How well do first-principles methods describe BaSbO2Cl (Cmcm)?

Volume
- calculated, MACE-MPA-0+D3(BJ) (machine-learned potential): 20.95 Å³/atom
- calculated, DFT-PBE: 21.78 Å³/atom
- calculated, HSE06+D3: 19.98 Å³/atom
- calculated, r2SCAN+D3(BJ)-ATM: 20.73 Å³/atom
- calculated, DFT-r2SCAN: 21.06 Å³/atom
- calculated, optB86b-vdW: 20.71 Å³/atom
- calculated, rev-vdW-DF2: 20.84 Å³/atom
- calculated, MACE-MPA-0 (machine-learned potential): 21.95 Å³/atom
- calculated, r2SCAN+rVV10: 20.56 Å³/atom
- calculated, DFT-PBEsol: 20.34 Å³/atom
- calculated, GAM: 22.32 Å³/atom
- calculated, r2SCAN+D3(BJ): 20.65 Å³/atom
- calculated, DFT-HSE06: 21.14 Å³/atom
- calculated, r2SCANh: 20.95 Å³/atom
- lab: 20.63 Å³/atom (diffraction)